DFT results

Pt5PdGe2Si [Amm2, no. 38], at 6 GPa by r²SCAN => unit-cell edge length a 3.567 Å, b-axis lattice constant 11.35 Å, cell parameter along the c axis 6.526 Å, mass density 15.78 g/cc, ⟨dNN⟩ 2.476 Å, shortest Si–neighbor distance in the first coordination shell 2.470 Å
GaS [R-3m, no. 166] by HSE06@PBE => computed minimum vertical band gap 2.332 eV [lab value: GaS (3-layer polytype, R-3m): band gap 2.55 eV (film, room-temperature photoluminescence)]
Mo2SSe3 [P3m1, no. 156] by optB88-vdW => mean atomic volume 20.4 Å³/atom
TiNiSi4 [P4/mmm, no. 123], on the lattice of CoNiSi4 by GGA-PBEsol => computed band gap Eg 0.00 eV
B3Sb2As [Imm2], -1.5% biaxial strain in the (001) plane by HSE06+D3(BJ) => computed band gap Eg 1.16 eV
HfMoO4 [Pc, no. 7] by GGA-PBEsol => DOS within ~0.4 eV of EF 0.388 states/eV per atom
GeScSbSe2Te2 [I-4m2, no. 119], +1.2% uniaxial strain along [001] by SevenNet-0 (machine-learned potential) => E_strained − E_unstrained 0.989 meV/atom, uniaxial stress (tension positive) 0.903 GPa
TaRuSi [Ima2, no. 46], -1% biaxial strain in the (001) plane by SevenNet-0 (machine-learned potential) => mean atomic volume 14.7 Å³/atom
Ba2AlSbO6 [P4/mmm] by GGA-PBE => electron band mass 0.23 m_0
WO2 [P2_1/c, no. 14] by r²SCAN => DOS within ~0.4 eV of EF 0.158 states/eV per atom
CdMn3Se4 [P3m1, no. 156] by MACE-MPA-0 (machine-learned potential) => mean atomic volume 27.5 Å³/atom
KNbO3 [Pm-3m] by WC (remark: doubtful: it includes the strain energy of another functional's geometry) => formation energy per atom -2.61 eV per atom [lab value: KNbO3 (orthorhombic perovskite, Amm2): formation enthalpy -1336 kJ/mol (powder, 298 K, oxide melt solution calorimetry with thermochemical cycle)]
NbZr2Mo3N6 [P3m1] by revPBE => DOS within ~0.4 eV of EF 0.581 states/eV per atom, spin polarisation near the Fermi level 0.92 %
TiAs [Fm-3m, no. 225] by PET-OMat-S (machine-learned potential) (remark: without LO-TO splitting) => maximum zone-center phonon frequency (no LO-TO splitting) 258 cm^-1
B2 PdCu [Pm-3m] by r²SCAN (remark: doubtful) => DOS within ~0.2 eV of EF 0.582 states/eV per atom
Mo2S3Te, isolated sheet, +1.5% biaxial strain in its plane by HSE06@PBE => computed band gap Eg 1.71 eV
Ru5Rh [P-3m1, no. 164] by GGA-PBE => mass density 12.17 g/cc, ⟨dNN⟩ 2.650 Å, unit-cell edge length a 2.725 Å, cell parameter along the c axis 25.82 Å, average Rh-site bond length (12 nearest neighbors) 2.713 Å
LiFeSnO4 [Imma, no. 74] by r²SCAN => max. atomic spin moment ms 4.150 Bohr magnetons
IrNiGeSi [Pmc21] by GGA-PBEsol => maximum distance from Ge to its first-shell neighbors 2.763 Å
SiGe [P2_1/m, no. 11] by GGA-PBE (remark: without LO-TO splitting) => maximum zone-center phonon frequency (no LO-TO splitting) 475 cm^-1 [lab value: Si0.5Ge0.5 (diamond-type random alloy, Fd-3m): highest zone-centre phonon 490 cm⁻¹ (film, 300 K, Raman scattering)]
SnCdO2 [P4/nmm] by MACE-MPA-0 (machine-learned potential) (remark: doubtful: it includes the strain energy of another functional's geometry) => formation energy per atom -1.07 eV per atom
NiPt [P3m1, no. 156], +1.6% biaxial strain in the (11-20) plane by PET-OMat-S (machine-learned potential) => E_strained − E_unstrained 7.669 meV/atom, mean in-plane stress σ∥ (positive = tensile) 5.619 GPa
GeC7 [P-43m], +1% biaxial strain in the (001) plane by GFN1-xTB (tight binding) => hole effective mass mh* harmonically averaged over directions 0.461 m_0, E_strained − E_unstrained 3.374 meV/atom, mean in-plane stress σ∥ (positive = tensile) 7.488 GPa
CoNi2Si6 [P-3m1], +2.4% uniaxial strain along [0001], other dimensions held by GGA-PBEsol => DOS within ~0.2 eV of EF 0.201 states/eV per atom, uniaxial stress (tension positive) 6.670 GPa
InB3P4 [P-43m, no. 215] by GGA-PBEsol (remark: doubtful) => shear modulus (VRH average) 70.89 GPa, aggregate Young's modulus Y (VRH) 179.0 GPa, single-crystal elastic constant C11 207.5 GPa, single-crystal elastic constant C12 84.67 GPa, single-crystal elastic constant C44 78.01 GPa, VRH Poisson's ratio 0.263
PtPdSi [P6_3/mmc, no. 194] by SevenNet-l3i5 (machine-learned potential) => single-crystal elastic constant C11 176.3 GPa, single-crystal elastic constant C12 299.4 GPa, single-crystal elastic constant C13 151.8 GPa, single-crystal elastic constant C33 180.7 GPa, single-crystal elastic constant C44 17.91 GPa
HfSn3Se8 [Pmmm, no. 47] by GGA-PBEsol => mass density 6.398 g/cc, ⟨dNN⟩ 2.770 Å, unit-cell edge length a 5.201 Å, b-axis lattice constant 5.647 Å, cell parameter along the c axis 10.31 Å, average Se-site bond length (4 nearest neighbors) 2.853 Å
Ga3PAsSb [P3m1, no. 156], on the lattice of In3PAsSb by PET-OMat-S (machine-learned potential) => K0 15 GPa
Eu2OTe [R-3m, no. 166], +0.8% uniaxial strain along [11-20] by GGA-PBE (remark: doubtful) => DOS within ~0.2 eV of EF 0.575 states/eV per atom, spin polarisation near the Fermi level 95.01 %
BaFe2HfO6 [R3] by GGA-PBEsol => mass density 7.250 g/cc, ⟨dNN⟩ 2.018 Å, unit-cell edge length a 5.404 Å, cell parameter along the c axis 14.22 Å, average Hf-site bond length (6 nearest neighbors) 2.095 Å
HgGaSSe [R3m, no. 160] by TPSS (remark: doubtful: it includes the strain energy of another functional's geometry) => formation energy per atom -0.12 eV per atom
MgTiO3 [Cm, no. 8] by r²SCAN => unit-cell edge length a 13.12 Å, b-axis lattice constant 2.992 Å, cell parameter along the c axis 5.006 Å, mass density 4.061 g/cc, ⟨dNN⟩ 1.936 Å, conventional unit-cell parameter β 90.82 degrees [lab value: MgTiO3 (hexagonal, R-3): density 3.85 g/cm³ (298 K)]